Simulation summary

the cesium silver titanium sulfide Cs<sub>2</sub>Ag<sub>2</sub>TiS<sub>4</sub> (P4<sub>2</sub>/mcm) (on the r2SCAN+rVV10 structure) was studied in evGW0, where its calculated minimum vertical gap between the valence and conduction bands equals 3.69 eV.

Within PBE, ZnTa2O6 (P42/mnm) is found to have a mean atomic volume of 11.8 Å^3/atom. In experiments on ZnTa2O6 (Pbcn), the volume is 11.32 Å³/atom (diffraction).

Within rVV10, Reuss's bound, as under hydrostatic pressure, Li<sub>2</sub>B<sub>4</sub>O<sub>7</sub> (lithium tetraborate) (I4<sub>1</sub>cd) is found to have a bulk modulus K of 38 GPa.

matlockite-type BaClF (P4/nmm) was studied in r2SCAN, where its elastic stiffness c33 equals 65.1 GPa, its elastic stiffness c44 equals 21.1 GPa and its elastic stiffness c66 equals 24.4 GPa. As measured, BaClF (P4/nmm) has a C33 of 65.6 GPa (sound velocities), a C44 of 20.4 GPa (sound velocities) and a C66 of 23.8 GPa (sound velocities).

Within vdW-DF3-opt2, beta-SrCN2 (R-3m) is found to have a unit cell dimension a of 3.937 angstrom and a c-axis lattice parameter of 15.152 angstrom. Experimentally, SrCN2 (R-3m) has a = 3.973, c = 15.028 Å (293 K, diffraction).

GdFe<sub>3</sub>(BO<sub>3</sub>)<sub>4</sub> (gadolinium iron borate) (R32) was studied in LDA, where its ΔH<sub>f</sub> equals -2.31 eV atom⁻¹.

Within r2SCAN, Ba2B10O17 (P-1) is found to have a mean atomic volume of 10.8 Å^3/atom. Measurements on it find a volume of 10.64 Å³/atom (296 K, diffraction).

cubic yttrium oxide was studied in optB86b-vdW, where its calculated E<sub>gap</sub> equals 4.15 eV. As measured, Y2O3 (Ia-3) has a band gap of 5.8 eV.

Within HISS, the strontium bismuth oxide SrBi<sub>2</sub>O<sub>6</sub> (P-31m) (on the r2SCAN structure) is found to have a calculated minimum vertical gap between the valence and conduction bands of 3.58 eV.

CePO4 (P21/c) was studied in revPBE, where its elastic stiffness c33 equals 109 GPa, its elastic stiffness c44 equals 41.9 GPa and its elastic stiffness c66 equals 41.1 GPa.

rock-salt strontium oxide (Fm-3m) was studied in r2SCAN+D4 (remark: without LO-TO splitting), where its highest-frequency Γ mode without LO–TO splitting equals 217 cm-1. In the lab, it shows a highest zone-centre phonon of 224 cm⁻¹.

Within vdW-DF2, RhSb3 (Im-3) is found to have a ΔH<sub>f</sub> of -0.24 eV atom⁻¹. As measured, RhSb3 (Im-3) has a formation enthalpy of -140 kJ/mol, or -0.35 eV per atom (give or take 0.022, by direct synthesis calorimetry).

tetragonal neodymium vanadate was studied in revTPSS (remark: 4f levels left out), where its calculated E<sub>gap</sub> equals 3.09 eV. In the lab, NdVO4 (I41/amd) shows an optical gap of 3.72 eV (at room temperature, by reflectance and optical absorption, on a single crystal).

Ag<sub>7</sub>PbP<sub>3</sub>S<sub>12</sub> (P2<sub>1</sub>/c) (on the r2SCAN structure) was studied in HISS, where its calculated E<sub>gap</sub> equals 3.05 eV. As measured, Ag7PbP3S12 (monoclinic) has a band gap of 2.09 eV.

rock-salt europium selenide (Fm-3m) was studied in r2SCAN+D3, where its unit cell dimension a equals 6.079 angstrom. When it is measured, a = 6.195 Å.

B1 potassium hydride was studied in SCAN, where its ΔH<sub>f</sub> equals -0.30 eV atom⁻¹. In experiments on KH (Fm-3m), the formation enthalpy is -58 kJ/mol, or -0.301 eV/atom (298 K, calorimetry).

Within r2SCAN+D4, strontium hexaferrite (SrFe<sub>12</sub>O<sub>19</sub>) (remark: the highest polar mode's) is found to have a TO phonon frequency at Γ of 670 cm-1.

Within rVV10, FeGa<sub>3</sub> (iron trigallide) (P4<sub>2</sub>/mnm) is found to have a unit cell dimension a of 6.314 angstrom and a c-axis lattice parameter of 6.628 angstrom. Experimentally, FeGa3 (P42/mnm) has a = 6.265, c = 6.559 Å (295 K, X-ray powder diffraction).

Within r2SCANh, spinel mercury chromium selenide is found to have a calculated E<sub>gap</sub> of 0.54 eV. In the lab, it shows a band gap of 0.8 eV (295 K, optical absorption edge).

A15 Nb<sub>3</sub>Pb (Pm-3n) was studied in r2SCANh, where its unit cell dimension a equals 5.340 angstrom. Experiment gives Nb3Pb (Pm-3n) a = 5.27 Å (Cr3Si type).

RuSe<sub>2</sub> (ruthenium diselenide) (Pa-3) was studied in HSEsol, where its ΔH<sub>f</sub> equals -0.72 eV atom⁻¹. As measured, it has a formation enthalpy of -162.1 kJ/mol (298.15 K, static decomposition pressures).

sulvanite-type copper niobium selenide was studied in SCAN, where its calculated E<sub>gap</sub> equals 1.54 eV. Measurements on it find a band gap of 2.13 eV (optical).

Within PBEsol, half-Heusler hafnium nickel tin is found to have a ΔH<sub>f</sub> of -0.68 eV atom⁻¹.

Pb3Bi2S6 (Cmcm) was studied in r2SCAN+D4, where its mean atomic volume equals 26.0 Å^3/atom. Experimentally, it has a volume of 25.89 Å³/atom (diffraction).